Simulation summary

HSE06 predicts that Cs4AuCl3 (P4/mmm) has a theoretical electronic band gap of 2.81 eV.
HSE06 gives Cd3ZnTe4 (I-42m) a theoretical electronic band gap of 1.71 eV.
r2SCAN+U predicts that Mn24Si8O32ClF15 (P1) has a theoretical electronic band gap of 3.02 eV.
HSE06 gives KPrSe2 (R-3m) (remark: 4f levels left out) a theoretical electronic band gap of 2.64 eV.
r²SCAN gives ZnMo2O7 (P21) a theoretical electronic band gap of 3.67 eV.
r2SCAN+rVV10 gives Sb3Te2S (P-3m1) a theoretical electronic band gap of 0.00 eV.
HSE06 gives Tl2Ti2O5 (C2/m) a theoretical electronic band gap of 3.33 eV.
Measurements on GaSe (R3m) find a band gap of 2.0 eV. HSE06+D3 gives 3R-gallium(II) selenide a theoretical electronic band gap of 1.74 eV.
As measured, Ag2S (α, monoclinic) has a band gap of 1.0 eV (298 K, approximate). HSE06 predicts that silver(I) sulfide (Ag2S) (Cmcm) has a theoretical electronic band gap of 1.68 eV.
HSE06 predicts that Ag6SiO4(SO4) (I41/amd) has a theoretical electronic band gap of 0.91 eV.
r²SCAN gives WRu6In5 (Cmmm) a theoretical electronic band gap of 0.00 eV.
When LiGaTe2 (I-42d) is measured, the band gap is 2.41 eV (chalcopyrite, single crystal, 298 K). GW (G0W0@r2SCAN) gives chalcopyrite lithium gallium ditelluride (start: r²SCAN) a theoretical electronic band gap of 2.95 eV.
r²SCAN gives LiWO2(PO4) (Pna21) a theoretical electronic band gap of 3.70 eV.
HSE06 predicts that Bi16AlO18(SO3)7F (P1) (spin polarisation off) has a theoretical electronic band gap of 3.67 eV.
r²SCAN gives CaBi2S2F4 (I4/mmm) a theoretical electronic band gap of 2.38 eV.
r²SCAN predicts that Lu8Y7TiO18(O2)7 (P1) has a theoretical electronic band gap of 1.68 eV.
HSE06 predicts that La16Si23CO72 (Cm) has a theoretical electronic band gap of 5.78 eV.
HSE06 predicts that TlSnS3 (P-1) has a theoretical electronic band gap of 2.14 eV.
r²SCAN predicts that Cd7Ga (P-6m2) has a theoretical electronic band gap of 0.00 eV.
r2SCAN+rVV10 gives HoCrO4Cl (C2/m) (remark: 4f levels left out) a theoretical electronic band gap of 1.56 eV.
r²SCAN gives NaGdPd6O8 (Pm-3) a theoretical electronic band gap of 0.00 eV.
r²SCAN predicts that CdCrO4 (Cmcm) has a theoretical electronic band gap of 2.45 eV.
DD-RSH-CAM with spin-orbit coupling gives Bi2Mg4O9 (P-3c1) a theoretical electronic band gap of 4.02 eV.
HSE06 gives Cd2NiTeO6 (P21/c) a theoretical electronic band gap of 2.89 eV.